PBEsol+SOC run on Mg4As2Te (P-6m2) finished: me* = 0.11 mₑ
GGA-PBE run on YScGaN3 (P3m1), +0.75% biaxial strain in the (0001) plane finished: hole effective mass mh* harmonically averaged over directions = 0.606 mₑ, total energy per atom referenced to zero strain = 1.601 meV/atom, average in-plane stress (σxx + σyy)/2 (tensile > 0) = 2.973 GPa
GGA-PBEsol run on La₂LuO₆Y (P3m1), biaxially strained by -3% in the (0001) plane finished: ε⊥ (normal to the (0001) plane) = 3.900 %
r2SCAN+rVV10 run on delta′-niobium mononitride finished: V/N = 11 Å^3/atom; vs lab value: volume = 10.55 Å³/atom (diffraction)
rev-vdW-DF2 run on FeInSeTe (P3m1) finished: V/N = 25 Å^3/atom
rev-vdW-DF2 run on zirconium(IV) sulfide (P3̄m1) finished: calculated band gap = 0.8 eV; vs lab value: band gap = 1.68 eV (1T)
GGA-PBE run on CuScSe₄Zn₂ (I4̄2m) finished: mass density = 4.750 g/cm^3, nearest-neighbor distance averaged over all atoms = 2.481 angstrom, lattice constant a = 5.735 angstrom, length of lattice vector c = 11.80 angstrom, ⟨dNN⟩ (Sc site, 4-fold coordination) = 2.593 angstrom
PET-OMat-S (machine-learned potential) run on germanium(IV) nitride (P31c) finished: ΔEf = -0.1 eV atom⁻¹; vs lab value: Ge3N4 (phase not stated): formation enthalpy = -63 kJ/mol
GGA-PBE run on AsNi₂Sb (P6̄m2), P = 4 GPa finished: calculated band gap = 0.0 eV
GGA-PBEsol run on Ba₂CrMnO₆ (P4/mmm) (remark: not the ground state) finished: ΔEf = -2.3 eV atom⁻¹
LDA run on 1T-hafnium diselenide (P3̄m1) (remark: without LO-TO splitting) finished: highest Γ-point phonon frequency = 220 cm-1
GGA-PBE run on HfO₈TiZr₂ (Pm) finished: V/N = 20 Å^3/atom
MACE-MPA-0 (machine-learned potential) run on CoMnRuSi (F4̄3m) finished: ΔEf = -0.4 eV atom⁻¹
r²SCAN run on Pd2CoNiO4 (P2/m) finished: calculated band gap = 0.0 eV
GGA-PBE run on LiNaNbS₆V (R3) finished: hole effective mass mh* harmonically averaged over directions = 0.866 mₑ
GGA-PBE run on ZrOS (F-43m) (remark: doubtful) finished: me* = 0.48 mₑ